Calculated properties

crystal; symmetry; system; method; remark; ionisation energy [eV]; measured
tin silicide SnSi3; R3m; (11-20) surface plane, 6.1 Å film, hydrogen-capped; GGA-PBE; -; 4.84; -
GeSi2N4; P21/m; (010) surface, 7.4 Å film; PBE+D3; -; 5.84; -
stishovite (SiO2); P42/mnm; (100) surface, 4.2 Å film; HSE06@PBE; -; 10.24; SiO2 (amorphous): ionisation energy = 9.4 eV
corundum-type Ga2O3; -; (0001) surface plane, 4.5 Å film; revTPSS; -; 6.17; -
β-N4Si3; -; (0001) surface plane, 5.9 Å film; GGA-PBE; -; 6.15; -
BiSb3SeTe5; Cm; (010) surface plane, 6.4 Å film; r²SCAN+D3(BJ); -; 4.95; -
MoS2Te2W; Cm; 2D form, 1 layer; HSE06@PBE; -; 5.15; -
cotunnite (PbCl2); Pnma; (100) surface, 7.5 Å film; WC; -; 5.42; -
MgZn4O5; I-4; (100) surface, 3.6 Å film; GGA-PBE; -; 6.22; -
HfS2Se2Zr; Cm; 2D form, 3 layers; PBE+D3(BJ); -; 5.73; -
tungsten sulfide WS2; P6_3/mmc; 2D form, 2 layers; PBE+SOC; -; 5.27; WS2 (R3m): ionisation energy = 5.74 eV (film, 1 layer)
S5TeW3; Cm; 2D form, 1 layer; GGA-PBEsol; doubtful; 5.06; -
sodium lithium sulfide Na3LiS4; P-6m2; (11-20) surface plane, 10.8 Å film; HSE06@PBE; -; 4.86; -
sodium lithium chloride NaLiCl2; R-3m; (11-20) surface plane, 11.3 Å film; HSE06@PBE; -; 7.46; -
vacancy-ordered double perovskite Br6Cs2Pt; -; (110) surface plane, 3.8 Å film; r²SCAN; -; 6.52; -
B8 MgTe; -; (10-10) surface plane, 7.2 Å film; GGA-PBEsol; -; 5.64; -
InSbSeTe2; R3m; 2D form, 1 layer; r²SCAN+D3(BJ); doubtful; 4.96; -
rutile O2Sn; P4_2/mnm; (001) surface plane, 6.4 Å film; revTPSS; -; 6.82; O2Sn (P42/mnm): ionisation energy = 7.9 eV
indium nitride InN; -; (10-10) slab, about 12 Å thick; HSE06@PBE; -; 5.83; -
GeS2Se2Sn; Cm; 2D form, 1 layer; revPBE+D3(BJ); -; 5.99; -
TiSiC2; P3m1; (11-20) surface, 8.0 Å film; GGA-PBE; -; 4.40; -
PdSSe; Pca2_1; (100) surface plane, 8.5 Å film; GGA-PBEsol; -; 5.17; -
GeSe4Sn; P2/m; 2D form, 4 layers; r²SCAN+D3(BJ); -; 5.98; -
MgGeSi2O6; R3; sheet, 1 layer; HSE06@PBE; doubtful; 5.35; -